Q: What does LDA give for K₂SnO₃ (Pnma)?
A: The volume is 16.5 Å³/atom.
In experiments on it, the volume is 17.66 Å³/atom (diffraction).

Task: estimate the LDA+U result for Li-site Mn in LiInO₂ (P4/nmm) (ε_biaxial = +1.5%, strain plane (001) in the ordered-cell basis, Mn doping level 25%) (remark: doubtful: the moment doesn't fit the electron count, so bands are partly filled on this k-mesh).
Answer: net spin moment of the cell 4.961 μB and largest spin moment on one atom 4.317 μB

Q: What does AM05 give for the (110) surface of MgLiSn (F-43m) (6.7 Å film)?
A: The density of states within about 0.2 eV of the Fermi level is 0.687 states/eV per atom.

Q: What does HSE06@PBE give for the (101̄0) surface of Al₆SbAs₅ (P31m) (thickness t = 12.2 Å)?
A: The ionization energy is 5.60 eV.